Computed values

crystal; space group; case; method; remark; result; measured
B4PAsBiSb; #6; -; EV93; -; theoretical min. direct gap 0.559 eV; -
Sr2Te3; P-1; -; HISS; -; "theoretical min. direct gap 1.623 eV; polycrystalline shear modulus in the Voigt-Reuss-Hill approximation 13.22 GPa; aggregate Young's modulus Y (VRH) 34.84 GPa; Poisson's ratio (Voigt–Reuss–Hill average) 0.318; polycrystalline longitudinal sound velocity 3.175 km/s; polycrystalline shear wave velocity 1.640 km/s"; -
BaSrCd4O6; #12; on the lattice of BaSrCa4O6; HSE06; -; theoretical min. direct gap 2.166 eV; -
Cs4CdZnGe2; #12; +3% biaxial strain in the (001) plane, other dimensions held; HSE06; -; theoretical min. direct gap 0.730 eV; -
PS; #164; -; evGW@r²SCAN; doubtful; theoretical min. direct gap 0.740 eV; -
GeF4; #217; at 3 GPa; HSE06+D3; -; "theoretical min. direct gap 8.175 eV; median energy of optical transitions 16.41 eV"; -
ZnSnSSe; #186; +1% biaxial strain in the (0001) plane; rev-vdW-DF2; -; theoretical min. direct gap 1.042 eV; -
AgGa2PSe2; I-4m2; -; HSE06; -; theoretical min. direct gap 1.325 eV; -
NaSrSbCl6; #149; -; DD-RSH-CAM; -; theoretical min. direct gap 5.398 eV; -
PbTe; #194; +2% uniaxial strain along [0001], other dimensions held; HSE06; -; "theoretical min. direct gap 0.646 eV; median energy of optical transitions 2.954 eV; strain energy 3.243 meV per atom; uniaxial tensile stress (negative in compression) 1.473 GPa"; unstrained PbTe (rocksalt, Fm-3m): smallest direct gap = 0.32 eV (300 K, direct)
Ta2Te8ICl; C2; -; r²SCAN0; -; theoretical min. direct gap 1.359 eV; -
Be4CdTe5; P3m1; -; DD-PBE0; -; theoretical min. direct gap 1.948 eV; -
In6TeSe2S3; #156; -1% uniaxial strain along [11-20]; HSE06+D3; -; "theoretical min. direct gap 0.680 eV; strain energy 0.590 meV per atom; uniaxial tensile stress (negative in compression) -0.610 GPa"; -
HfSTe; #11; -; r²SCAN+rVV10; doubtful: the gap is so narrow that the bands may be crossed or inverted; theoretical min. direct gap 0.431 eV; -
Sr3CaO4; #221; -; TASK; -; theoretical min. direct gap 4.953 eV; -
AgNaIn2Te4; #121; -; GW (G0W0@r²SCAN); -; theoretical min. direct gap 1.210 eV; -
WMo3Se8; #187; -2% biaxial strain in the (0001) plane; M06-SX; -; theoretical min. direct gap 2.299 eV; -
Bi2LaAlO6; #146; -; PBEsol; -; theoretical min. direct gap 2.818 eV; -
In3Al3Sb2As4; P3m1; -; r2SCAN; -; theoretical min. direct gap 0.521 eV; -
delafossite ScCuO2; #166; +4.5% biaxial strain in the (0001) plane; GW (G0W0@r²SCAN); -; theoretical min. direct gap 3.430 eV; unstrained ScCuO2 (3-layer polytype, R-3m): optical gap = 3.88 eV (powder, UV-vis absorption spectra)
BaBiAsO6; P312; -; HSE06; -; theoretical min. direct gap 3.384 eV; -
GaBN2; #187; at 1 GPa; LDA; doubtful: it relaxed to a cell whose proportions differ from the given one's by over 8%; theoretical min. direct gap 1.569 eV; -
Na2Mg2AsP; #115; -; HSEsol; -; theoretical min. direct gap 1.940 eV; -
C4H8N2O3; P21; -; HSE06+D3; -; "theoretical min. direct gap 6.178 eV; hole conductivity effective mass (directional harmonic mean) 2.075 m₀"; -